Calculated properties

formula & space group & case & theory & remark & volume [Å³/atom] & experiment \\
\hline
SnMnTl$_4$F$_{12}$ & R$\bar{3}$m & under biaxial strain of +0.5% in the (0001) plane & MACE-MPA-0 (machine-learned potential) & - & 19.9 & - \\
AuCu3-type YSn3 & Pm-3m & - & r²SCAN & - & 25.8 & - \\
AuAlGeSe4 & I-4 & - & r²SCAN & - & 25.0 & - \\
Mo$_5$NbTa$_6$ & Immm & - & r²SCAN & - & 16.9 & - \\
AlIn$_2$AsSb$_2$ & F222 & +1% strain applied along the [001] axis & PBEsol & - & 24.1 & - \\
MnAgCuAl & F-43m & - & MACE-MPA-0 (machine-learned potential) & - & 14.9 & - \\
dimorphite (tetraarsenic trisulfide) & Pnma & under biaxial strain of -1% in the (001) plane & r²SCAN+D3(BJ) & - & 26.1 & unstrained As4S3 (Pnma): volume = 26.08 Å³/atom (diffraction) \\
Cd4HgS5 & R-3m & - & PBEsol & - & 19.9 & - \\
Ga3BN3P & Cm & at 9 GPa & PET-OMat-S (machine-learned potential) & - & 11.4 & - \\
NS$_2$ & P4$_2$nm & external pressure of 2 GPa & r²SCAN+D3(BJ) & - & 17.5 & - \\
Sn$_2$PdPt$_3$Y$_2$ & P3m1 & - & HSE06 & - & 20.1 & - \\
V$_3$Ti$_2$N$_5$ & P$\bar{6}$m2 & - & PBEsol & - & 8.8 & - \\
SnGa$_3$Zn$_4$Sr$_2$ & P$\bar{4}$m2 & under biaxial strain of +1.2% in the (110) plane & r²SCAN & - & 21.5 & - \\
C$_{12}$H$_{16}$HgN$_2$S$_8$ & C2/m & - & rVV10 & - & 13.7 & - \\
Ba2MnSe4 & Fmmm & -1% uniaxial strain along [100] & PET-OMat-S (machine-learned potential) & not the ground state & 28.9 & - \\
ordered Mg$_{0.5}$Cd$_{0.5}$SnSb$_2$ & I$\bar{4}$ & - & HISS & - & 34.2 & - \\